Simulation summary

cubic AuNb3 [#223], under biaxial strain of +1% in the (110) plane by PET-MAD-S 1.6 (machine-learned potential) -> cell volume per atom 17.9 Å3/atom [observed: unstrained AuNb3 (Pm-3n): volume = 17.56 Å³/atom (diffraction)]
rhombohedral AlRuBiLaO6 [#146] by TPSS -> electronic density of states near the Fermi level (within about 0.2 eV) 0.415 states/eV per atom, spin polarization near E_F -95.19 %, maximum local spin moment 0.717 μ_B
orthorhombic MoCr2V2 [#38] by MACE-MPA-0 (machine-learned potential) -> Voigt–Reuss–Hill shear modulus 87.67 GPa, modulus of elasticity (Hill average) 236.6 GPa, Γ-point frequency of the computational cell's topmost phonon branch 311.9 cm-1, mixing energy relative to V2Cr3 and V2Mo3 in the I4/mmm structure 33.27 meV atom⁻¹, Poisson's ratio ν_H in the Hill approximation 0.349, aggregate compressional wave velocity V_P 7.066 km/s
hexagonal Rh5Mg [#189] by DFT (r2SCAN) -> electronic density of states near the Fermi level (within about 0.2 eV) 1.148 states/eV per atom, orientationally averaged unscreened plasma frequency 3.392 eV, ω_p (basal plane) 3.266 eV, bare c-axis plasma frequency ω_p,c 3.631 eV, ρ × λ (directional average) 14.22 10⁻¹⁶ Ω m², product of resistivity and electron mean free path in the ab plane 15.11 10⁻¹⁶ Ω m²
chalcopyrite ZnGeN2 by N12 -> cell volume per atom 11.2 Å3/atom [observed: ZnGeN2 (Pna21): volume = 11.40 Å³/atom (diffraction)]
tetragonal PdCo3Fe2 [#99] by hybrid DFT (HSE06) (remark: doubtful: the cell isn't fully relaxed) -> calculated energy band gap 0.00 eV
orthorhombic SnZn2O4 [#55] by DFT (r2SCAN) -> minimum optical phonon frequency ω_min at the Γ point (imaginary modes negative) 51.91 cm-1, direction-averaged lattice contribution to the thermal conductivity at 300 K 10.81 W/m-K, mean phonon thermal conductivity κ_ph at 300 K, excluding phonon-isotope scattering 11.02 W/m-K
monoclinic Mo2WTa [#12] by optB88-vdW -> calculated energy band gap 0.00 eV
orthorhombic Ir3Ru [#47] by DFT (LDA) -> E_form -0.02 eV atom⁻¹
rhombohedral TaLaBa2O6 [#148], under biaxial strain of -3% in the (0001) plane by DFT (r2SCAN) -> cell volume per atom 15.9 Å3/atom
tetragonal PdRu4Si5 [#123] by DFT-PBEsol -> electronic density of states near the Fermi level (within about 0.2 eV) 0.207 states/eV per atom, Voigt–Reuss–Hill shear modulus 99.05 GPa, modulus of elasticity (Hill average) 262.6 GPa, second-order elastic constant C11 459.5 GPa, second-order elastic constant C12 142.2 GPa, second-order elastic constant C13 175.3 GPa
tetragonal In2AgSbTe2 [#119] by TM -> E_form -0.11 eV atom⁻¹